Benchmark for Mn2TiO4 (P4322)

Formation energy
- measured: -1750 kJ/mol, or -2.5911 eV/atom (formation enthalpy, tetragonal, 298 K)
- calculated, DFT-r2SCAN: -2.556 eV/atom
- calculated, DFT-HSE06: -2.516 eV/atom
- calculated, r2SCAN+U: -2.592 eV/atom
- calculated, r2SCANh: -2.647 eV/atom

Volume
- measured: 11.64 Å³/atom (diffraction)
- calculated, DFT-HSE06: 11.57 Å³/atom
- calculated, DFT-r2SCAN: 11.45 Å³/atom
- calculated, r2SCANh: 11.48 Å³/atom
- calculated, r2SCAN+U: 11.67 Å³/atom

Density
- measured: 4.49 g/cm³ (α)
- calculated, DFT-HSE06: 4.55 g/cm³
- calculated, r2SCANh: 4.58 g/cm³
- calculated, DFT-r2SCAN: 4.59 g/cm³
- calculated, r2SCAN+U: 4.51 g/cm³